DFT results

r2SCAN run on MnNi2 in C2/m, #12 finished: magnetic moment per atom = 0.00 μB per atom
r2SCAN run on MnCu5 in Cmmm, #65 finished: magnetic moment per atom = 0.70 μB per atom
MVS run on MnGe (manganese monogermanide) in P6/mmm, #191, ferromagnetic (0001) planes stacked antiferromagnetically finished: magnetic moment per atom = 0.00 μB per atom; vs observed: MnGe (cubic B20 (FeSi type), P213): saturation moment per atom = 1 μB (ceramic, high-field magnetisation)
optPBE-vdW run on Co5CuP in P4/mmm, #123 finished: magnetic moment per atom = 0.87 μB per atom
PBEsol run on BaCaIr2O8 in C2 finished: magnetic moment per atom = 0.17 μB per atom
HSE06 run on FeGaO4 in I4_1md, #109, (001) plane strained biaxially by +1.6%, remaining dimensions unchanged finished: magnetic moment per atom = 0.00 μB per atom
PBEsol+SOC run on CoPt7 in Fm-3m, spins ferromagnetic (remark: doubtful) finished: magnetic moment per atom = 0.46 μB per atom
revTPSS run on MoReS4 in P-6m2, #187 finished: magnetic moment per atom = 0.08 μB per atom